Computed values

1. Cu2 O3 Si1 [Cmc2₁], +1.6% (100) biaxial strain: r2SCAN+D3(BJ) ΔE vs. the undeformed cell 6.854 meV atom⁻¹, ⟨σ∥⟩ (tension positive) 5.536 GPa
2. 6H-silicon carbide [P6₃mc], +1% (101̄0) biaxial strain, out-of-plane dimension fixed: HSE06 computed minimum direct band gap 4.129 eV [measured: unstrained SiC (cubic, F-43m): smallest direct gap 6.0 eV (300 K)]
3. α-tantalum, shear strain of +6.75% between the [110] and [001] directions: mBEEF computed electronic band gap 0.0 eV [measured: unstrained Ta (Im-3m): band gap 0 eV (a metal, no gap)]
4. Al2 Ga1 N1 P2 [Imm2], under 6 GPa pressure: PET-OMAD-S+D3(BJ) (machine-learned potential) atomic volume 15 Å³ per atom
5. Ag1 Au1 Ca1 Ge1 Te4 [I4̄]: r2SCAN0 computed minimum direct band gap 1.800 eV
6. ordered InP₀.₆As₀.₄ [Imm2]: PBEsol E_f -0.2 eV/atom
7. C1 V1 W1 [P3̄m1]: PET-MAD-S 1.6 (machine-learned potential) atomic volume 12 Å³ per atom
8. Br6 Pd1 Ra1 [R3̄m]: optB86b-vdW E_f -1.3 eV/atom